Calculated properties

Crystal; Space group; Case; Theory; Theoretical E_g (direct) [eV]; measured
tetragonal B₂NP; I4̄2d, #122; -3.6% equibiaxial strain in (001); HSE06 hybrid DFT; 3.873; -
trigonal Hg₂Cd₃MgTe₆; P3m1, #156; uniaxial strain ε = +1.2% along [11̄00]; r2SCAN meta-GGA; 0.441; -
cubic TaCu₃Se₄; P4̄3m, #215; -; HSE12s; 1.860; -
3R-GaCuO₂; -; +1% equibiaxial strain in (101̄0); r²SCAN50; 7.520; unstrained GaCuO2 (Pna21): band gap = 1.47 eV (powder, diffuse reflectance absorption edge)